formula, symmetry, system, method, V/N [A^3/atom], measured
Ag3Sb, Pmm2, -, DFT-PBEsol, 18.8, volume 18.69 Å³/atom (diffraction)
BaSrOSe, P4/mmm, -, vdW-DF-C09, 26.7, -
ordered BaZr0.5Ti0.5O3, P4/mmm, +1% uniaxial strain along [110], DFT-PBE, 14.3, -
ordered Hf0.25Zr0.25Ti0.5O2, C222, -1.5% biaxial strain in the (001) plane, PET-OMat-S (machine-learned potential), 12.9, -
Ge2FeVO6, C2/c, -, PBE+U, 12.0, -
cubic BAs, F-43m, -, DFT-r2SCAN, 13.7, volume 13.63 Å³/atom (diffraction)
Pb6SnS7, R-3m, at 3 GPa, DFT-PBE, 25.5, -
rock salt HfC, Fm-3m, -, optB88-vdW, 12.5, -
Cu2PtNiAl4, P4/mmm, -, MACE-MPA-0 (machine-learned potential), 13.2, -
LuRu3C, Pm-3m, -1.2% biaxial strain in the (110) plane, SevenNet-0 (machine-learned potential), 14.0, -
Cs2BaSi4, Ima2, -, DFT-PBE, 36.0, -
ordered W0.25Mo0.75, P2/m, +1.5% biaxial strain in the (001) plane, EAM (force field), 16.0, -
Y2AuCuSb4, P-4m2, +3% biaxial strain in the (001) plane, PET-MAD-S 1.6 (machine-learned potential), 24.0, -
VNiCu, Imm2, -, DFT-PBE, 11.9, -
O3-NaRhO2, R-3m, +0.75% biaxial strain in the (0001) plane, PET-OMat-S (machine-learned potential), 11.2, unstrained NaRhO2 (R-3m): volume 10.75 Å³/atom (diffraction)
rutile TiO2, P42/mnm, -1.2% uniaxial strain along [001], PET-OMAD-S (machine-learned potential), 10.3, unstrained TiO2 (P42/mnm): volume 10.41 Å³/atom (diffraction)
Pt2CoNi2Al5, C2/m, -1.6% uniaxial strain along [010], DFT-PBEsol, 12.7, -
ZrTi4Nb3N8, R3m, at 10 GPa, DFT-r2SCAN, 10.0, -
ordered Mg0.5Zn0.5Se, P3m1, -0.8% biaxial strain in the (0001) plane, PBEsol+D3(BJ), 23.9, -
Ba2ZrPbO6, Fm-3m, +1% biaxial strain in the (111) plane, MACE-MPA-0 (machine-learned potential), 16.1, -
CaMnFeAs2, I-4m2, -, DFT-PBEsol, 16.7, -
ordered Si0.25Ge0.75, P-4m2, +3.6% biaxial strain in the (001) plane, DFT-PBEsol, 23.1, -
NiAuCu2Sn4, P3m1, -, SCAN, 18.6, -
spinel MnFe2O4, Fd-3m, -, DFT-PBE, 10.8, volume 10.96 Å³/atom (diffraction)